First-principles data

PbSi4C3Ge2 (space group I-4m2); DFT-PBEsol; mean atomic volume 15.6 A^3/atom
hexagonal lanthanum trichloride; PET-OMat-S (machine-learned potential); mean atomic volume 27.3 A^3/atom
CuGeSSe (space group Pmn21); DFT (LDA); mean atomic volume 19.9 A^3/atom
strontium nitride chloride (space group R-3m), +1% biaxial strain in the (0001) plane; DFT-PBEsol; mean atomic volume 22.8 A^3/atom; vs measured: unstrained Sr2NCl (R-3m): volume 22.81 Å³/atom (diffraction)
Li7TaO6 (space group R3), +0.75% uniaxial strain along [1-100]; PET-OMat-S (machine-learned potential); mean atomic volume 9.5 A^3/atom
In3NPAs (space group P3m1), -0.75% uniaxial strain along [0001]; PET-OMat-S (machine-learned potential); mean atomic volume 23.7 A^3/atom
mercury zinc selenide HgZnSe2 (space group R3m); PET-OMat-S (machine-learned potential); mean atomic volume 27.1 A^3/atom
K4BeP2 (space group R-3m); SevenNet-l3i5 (machine-learned potential); mean atomic volume 32.2 A^3/atom; vs measured: volume 32.36 Å³/atom (diffraction)
tungsten vanadium silicide WVSi2 (space group Pmm2); DFT-PBE; mean atomic volume 14.2 A^3/atom
GeSi3 (space group Pmn21); DFT-PBE; mean atomic volume 21.2 A^3/atom
tin germanide SnGe3 (space group R3m); PET-OMat-S (machine-learned potential); mean atomic volume 27.1 A^3/atom
In5AlN3As3 (space group Cm), +0.75% uniaxial strain along [010]; SevenNet-0 (machine-learned potential); mean atomic volume 20.8 A^3/atom
ZrTa2NbN4 (space group Cmmm), at 3 GPa; PW91; mean atomic volume 11.0 A^3/atom
rock-salt LiCl (space group Fm-3m); DFT (r2SCAN); mean atomic volume 16.7 A^3/atom; vs measured: volume 17.00 Å³/atom (diffraction)
Zr3SiO8 (space group P2/m); DFT-PBE; mean atomic volume 11.8 A^3/atom
PbGe2Se3 (space group P-3m1); DFT (r2SCAN); mean atomic volume 24.4 A^3/atom
NiAs-type PtSn (space group P63/mmc), +2% uniaxial strain along [11-20]; LDA+SOC; mean atomic volume 19.6 A^3/atom; vs measured: unstrained PtSn (P63/mmc): volume 19.78 Å³/atom (diffraction)
lithium silver oxide LiAg7O4 (space group C2/m), -1.5% biaxial strain in the (100) plane; DFT-PBEsol; mean atomic volume 16.5 A^3/atom
scandium aluminum gallium nitride Sc3AlGaN5 (space group Cm); PET-OMat-S (machine-learned potential); mean atomic volume 10.7 A^3/atom
Ru-Mo compound RuMo7 (space group P2/m); PET-OMat-S (machine-learned potential); mean atomic volume 15.6 A^3/atom
strontium lead tin oxide Sr6PbSnO2 (space group P4/mmm), -2% uniaxial strain along [100]; DFT (LDA); mean atomic volume 25.4 A^3/atom
barium zirconium lead oxide Ba2ZrPbO6 (space group P4/mmm); vdW-DF-C09; mean atomic volume 15.4 A^3/atom
Ta8Nb2C5 (space group C2/m); SevenNet-0 (machine-learned potential); mean atomic volume 14.1 A^3/atom
4H-zinc monosulfide; PW91; mean atomic volume 20.6 A^3/atom; vs measured: volume 19.81 Å³/atom (4-layer polytype, diffraction)
InAlSb2 (space group P3m1); DFT (LDA); mean atomic volume 31.3 A^3/atom
KO3Br (space group R3m), +2.4% uniaxial strain along [1-100]; r2SCAN+D3(BJ); mean atomic volume 16.5 A^3/atom; vs measured: unstrained KO3Br (R3m): volume 16.95 Å³/atom (diffraction)
Mn-Co-Ni compound MnCo3Ni (space group R3m); MEAM (force field); mean atomic volume 11.2 A^3/atom
HfTiMo2CN3 (space group P3m1); PET-OMAD-S (machine-learned potential); mean atomic volume 10.3 A^3/atom
chromium zirconium nitride CrZrN2 (space group P4/mmm); DFT (r2SCAN); mean atomic volume 10.9 A^3/atom
TaNbCo4 (space group P-3m1); DFT-PBE; mean atomic volume 12.7 A^3/atom
TiSiS2 (space group Pmm2), +1.5% uniaxial strain along [100]; DFT (LDA); mean atomic volume 16.2 A^3/atom
barium strontium titanium oxide Ba2SrTi3O9 (space group Pmm2), +2% uniaxial strain along [010]; DFT-PBE; mean atomic volume 13.0 A^3/atom